| Crystal | Symmetry | measured | Method | Remark | Result |
|---|---|---|---|---|---|
| Al2(BO3)F3 | R32 | - | HSE06 | - | computed minimum direct energy gap 9.05 eV |
| hexagonal Hf₂Br₃Cl₃ | No. 189 | - | r2SCAN+rVV10 | - | mass density 5.16 g/cm3; energy above the lowest-energy combination of other phases 21 meV per atom; total DOS at the Fermi energy 0.25 per eV per atom |
| cubic SrCaV₂O₆ | No. 225 | - | r2SCAN | - | mass density 4.90 g/cm3; energy above the lowest-energy combination of other phases 20 meV per atom; crystal binding energy relative to isolated atoms 6.04 eV per atom; total DOS at the Fermi energy 0.22 per eV per atom |
| tetragonal PNCl₂ (phosphonitrile chloride) | No. 76 | - | HSE06 | - | computed E_gap 5.93 eV |
| orthorhombic K₂MnS₂ | No. 72 | volume 27.06 Å³/atom (diffraction) | PBE | - | atomic volume 26.8 Å³/atom |
| cubic Ca₃AsN | No. 221 | - | r2SCANh | - | computed minimum direct energy gap 1.59 eV; mass density 3.26 g/cm3 |
| orthorhombic Ti₂SiO₆ | No. 43 | - | r2SCAN | - | E_f -3.09 eV per atom |
| monoclinic CuHAsO₄ | No. 7 | - | r2SCAN | - | atomic volume 11.7 Å³/atom |
| Ce2MnN3 | Immm | - | PBEsol | - | PBEsol band gap excluding f states (at the Hubbard-I valence) 0.0 eV |
| rhombohedral Ca₃Mg₂ | No. 166 | - | PBEsol | - | intrinsic resistivity at 300 K 22.2 μΩ-cm |
| Mg3MnO4 | Pmn21 | - | r2SCAN+rVV10 | - | modulus of rigidity (G) 42 GPa; Young's modulus (Y) 114 GPa |
| tetragonal ThNi₈Si₄B | No. 140 | - | r2SCAN | - | atomic volume 11.8 Å³/atom |
| monoclinic K₂CuXeO₆ | No. 12 | - | r2SCAN | - | atomic volume 19.0 Å³/atom |
| HoMnO3 | P63cm | optical gap 1.35 eV (powder, absorption edge) | r2SCAN | 4f levels left out | computed E_gap 1.01 eV |
| monoclinic La(OH)₃·5H₂O | No. 8 | - | r2SCAN+rVV10 | - | total magnetic moment per atom 0.00 Bohr magnetons per atom |
| trigonal GaTeCl₇ | No. 143 | - | rev-vdW-DF2 | - | total magnetic moment per atom 0.00 Bohr magnetons per atom |